Computed values

Mg2Ga2S2Se3 (P-3m1); r²SCAN+D3(BJ) (remark: doubtful); elastic constant C33: 45.59 GPa
PtCu3 (P4/nmm), -1.2% biaxial strain in the (001) plane; DFT-PBEsol (remark: doubtful); energy relative to the unstrained cell: 1.592 meV/atom
BaMg2LaFe (P4/mmm), +2% biaxial strain in the (001) plane; DFT-r2SCAN; lattice constant a: 5.501 Å; lattice constant c: 4.845 Å; density: 4.312 g/cm³; mean distance to the nearest neighbour: 2.802 Å; shortest distance from Fe to its first shell of neighbours: 2.423 Å; longest distance from Fe to its first shell of neighbours: 2.750 Å
In2GaAl2Sb5 (I-4m2); DFT-PBEsol; elastic Debye temperature: 234.6 K
RhSn (Pnma), -2.4% biaxial strain in the (100) plane; SevenNet-l3i5 (machine-learned potential) (remark: doubtful: it relaxed to a cell whose proportions differ from the given one's by over 8%); energy relative to the unstrained cell: 6.699 meV/atom; mean in-plane stress, positive in tension: -2.309 GPa
wurtzite CdO, +2% uniaxial strain along [11-20], other dimensions held; PET-OMat-S (machine-learned potential) (remark: without LO-TO splitting); top optical phonon: 411 cm⁻¹ [expt.: unstrained CdO (rocksalt, Fm-3m): highest zone-centre phonon = 262 cm⁻¹ (infrared measurements)]
Ag2InSeS2 (Cc); MACE-MPA-0 (machine-learned potential); volume: 25.8 Å³ per atom
Sc2TlSe (R3m); PET-MAD-S 1.6 (machine-learned potential); volume: 22.7 Å³ per atom
Ca2ScAg4Ge3 (P-4m2); DFT-HSE06; computed band gap: 0.00 eV
wolframite-type NiMoO4, at 10 GPa; mTASK; largest spin moment on one atom: 1.699 μB [expt.: NiMoO4 (C2/m) at ambient pressure: ordered moment = 1.45 μB (for Ni, 1.5 K, neutron powder diffraction)]
W3Se2Te4 (P-6m2); r²SCAN+SOC; computed smallest direct gap: 0.164 eV
Nb2Ta5 (R-3m); optPBE-vdW; volume: 18.3 Å³ per atom
Pb2Sn2AsSb3 (C2/m); vdW-DF2; volume: 33.8 Å³ per atom
BeTl2SiTe4 (Fmm2); DFT-r2SCAN; volume: 30.1 Å³ per atom
La2GeI2 (R-3m), at 2 GPa; rev-vdW-DF2; volume: 34.7 Å³ per atom [expt.: La2GeI2 (R-3m) at ambient pressure: volume = 37.51 Å³/atom (diffraction)]
Y4BiSbS4 (P4/mmm); DFT-PBEsol; density of states within about 0.2 eV of the Fermi level: 0.526 states/eV per atom
InAl4AsPSb3 (Cm); DFT-PBEsol (remark: doubtful); mean electron mass: 0.32 electron masses
Ca2TlGaN2 (P4mm); DFT (LDA); volume: 16.5 Å³ per atom
C7H10N2O2 (P-1), at 2 GPa; rVV10; volume: 7.5 Å³ per atom [expt.: C7H10N2O2 (P-1) at ambient pressure: volume = 8.66 Å³/atom (150 K, diffraction)]
SrLaAsSe (C2); vdW-DF (remark: doubtful: it includes the strain energy of another functional's geometry); energy relative to the R3m order: 11.25 meV/atom
Y2Fe3CoGe4 (C222); PBEsol+DMFT; largest lasting moment of a d shell in the paramagnet: 0.493 μB; largest instantaneous moment of a d shell: 1.798 μB; mass enhancement of the quasiparticles: 1.482
InGaAl8As4P6 (Pm); DFT-r2SCAN; volume: 21.9 Å³ per atom
Ga2TeSe (P-3m1); HSE12s; computed smallest direct gap: 1.385 eV [expt.: GaTe0.5Se0.5 (alloy, monoclinic, C2/m): band gap = 1.8 eV (nanostructure, photoluminescence)]
Ti2PSb (P63/mmc), +1% uniaxial strain along [11-20]; LAK; computed band gap: 0.00 eV
WRu3CoSi5 (P4mm); DFT-r2SCAN; volume: 12.3 Å³ per atom
Co2PtPd (P4/mmm), +1% uniaxial strain along [001]; DFT-PBEsol; density of states within about 0.2 eV of the Fermi level: 1.147 states/eV per atom; spin polarisation near the Fermi level: -69.51 %; largest spin moment on one atom: 1.890 μB; orbital moment of the most magnetic element: 0.101 μB; uniaxial stress, positive in tension: 2.153 GPa
MoAl5 (P6322); DFT-HSE06; computed band gap: 0.00 eV
Al5N3PAs (R3m), at 15 GPa; DFT (LDA); computed band gap: 0.00 eV
MgYNO (Pca21); DFT-PBEsol; bulk modulus: 127 GPa
MnCoZrSi2 (I-4m2); optB86b-vdW+SOC; net moment: 0.31 μB per atom
CeCu2Si2 (I4/mmm); DFT-r2SCAN; volume: 16.1 Å³ per atom [expt.: volume = 16.59 Å³/atom (198 K, diffraction)]
HfZrGe2O8 (P-42m); DFT-r2SCAN; lattice constant a: 4.841 Å; lattice constant c: 5.415 Å; density: 7.106 g/cm³; mean distance to the nearest neighbour: 1.934 Å